Calculated properties

Mo2NbIr (P4_2/mmc); optB88-vdW; average DOS within approximately ±0.2 eV of the Fermi level 1.247 states/eV per atom
CaAlSi (I4_1md); vdW-DF-cx; volume per atom 21.7 Å³/atom
ordered Mg0.25Cd0.25Zn0.5S0.75Se0.25 (Cm); DFT-HSE06; theoretical E_gap 2.81 eV
AgAlSiSe4 (I-4); DFT (LDA); electron effective mass m* 0.24 mₑ
Ba2ScAsO6 (Fm-3m); MS2 (remark: doubtful); directionally averaged hole effective mass (harmonic mean) 1.282 mₑ
ordered Sc0.5In0.5N (P-4m2); DFT-HSE06; theoretical E_gap 2.30 eV
BaPdHgGa (R3m); DFT-r2SCAN; average DOS within approximately ±0.2 eV of the Fermi level 0.526 states/eV per atom; mean carrier speed at the Fermi energy 5.464 10⁵ m/s
SbS2 (C2/m); PBEsol+D3(BJ) (remark: without LO-TO splitting); ω_max(Γ) 459 cm-1
Hf2WC3 (P-3m1); LAK; average DOS within approximately ±0.2 eV of the Fermi level 0.203 states/eV per atom
SrZnO2 (R-3m), -1.2% biaxial strain in the (0001) plane; DFT-HSE06; theoretical minimum direct energy gap 4.432 eV; energy relative to the unstrained structure 1.862 meV per atom; mean in-plane stress (negative in compression) -1.175 GPa; vs observed: SrZnO2 (Pnma): band gap = 3.95 eV (nanostructure, optical absorption edge)
InGa3PBi3 (Pmm2); DFT-r2SCAN; min. optical phonon freq. at Γ (imag. as negative) 23.19 cm-1
TiIrAl3 (P3m1); DFT-HSE06; K_0 142 GPa
NaPd2 (Fd-3m); HISS; K_0 80 GPa
Ti2HfVGe2 (P-4m2); DFT-r2SCAN; min. optical phonon freq. at Γ (imag. as negative) 113.1 cm-1
Cu2HgGeTe2SSe (Cm), -2.4% uniaxial strain along [001]; DFT-HSE06; volume per atom 25.0 Å³/atom
Sr2Zn2In2GaSn3 (C2); DFT-HSE06; average DOS within approximately ±0.2 eV of the Fermi level 0.242 states/eV per atom
TiIrCoAl (F-43m); DFT-HSE06; K_0 200 GPa
IrO2 (P42/mnm), +3% uniaxial strain along [001], other dimensions held; DFT-HSE06; average DOS within approximately ±0.2 eV of the Fermi level 0.405 states/eV per atom
HfPt2Zn (P4/mmm); OFR2; volume per atom 15.8 Å³/atom
ordered CdSe0.5Te0.5 (P-4m2); DFT-PBEsol; volume per atom 31.2 Å³/atom
TlHI2 (C2/c); HSE06+BSE; 589 nm refractive index with excitonic contributions included 2.588
KNa2SbO4 (I-42m); DD-RSH-CAM; theoretical minimum direct energy gap 6.704 eV
LaTiPt2Zn (I-4m2); DFT-PBEsol; volume per atom 19.3 Å³/atom
CaIrO3-type MgGeO3, +1.5% uniaxial strain along [010]; rigid-ion Morse (force field); energy relative to the unstrained structure 1.974 meV per atom; uniaxial tensile stress (negative in compression) 4.474 GPa
ordered BeTe0.5Se0.5 (Cmmm); DFT (LDA); static dielectric constant 7.9
ordered Mg0.6Hg0.4Te (R3m); DFT-PBEsol; directionally averaged hole effective mass (harmonic mean) 0.127 mₑ
VCoSi (F-43m); DFT-HSE06; ΔE_f -0.44 eV per atom
BiMoN3 (Pmc2_1), on the lattice of YMoN3; DFT-HSE06; min. optical phonon freq. at Γ (imag. as negative) 41.16 cm-1
YPt2Pd (P4/mmm); PET-OMat-S (machine-learned potential); ΔE_f -0.97 eV per atom
ordered SrPdAuSi1.5Ge0.5 (C2); vdW-DF (remark: doubtful: it includes the strain energy of another functional's geometry); formation energy referenced to the I-4m2 phases of SrPdAuSi2 and SrPdAuGe2 -1.698 meV per atom
NiCuTe (F-43m), -1% biaxial strain in the (001) plane; DFT-r2SCAN (remark: without LO-TO splitting); ω_max(Γ) 221 cm-1
MgCd2S2Se (I-4m2), on the lattice of MgZn2S2Se; r2SCAN+D3(BJ); electron effective mass m* 0.20 mₑ